First-principles data

LiNbO3-type NiTiO3 (-2% biaxial strain in the (0001) plane) was studied in PET-OMat-S (machine-learned potential), where its cell volume per atom equals 10 Å3/atom. When unstrained NiTiO3 (R-3) is measured, the volume is 10.11 Å³/atom (diffraction).

Within DFT-LDA, Zn3Sn2Se2Te3 (I4mm) (at 2 GPa) is found to have a cell volume per atom of 23 Å3/atom.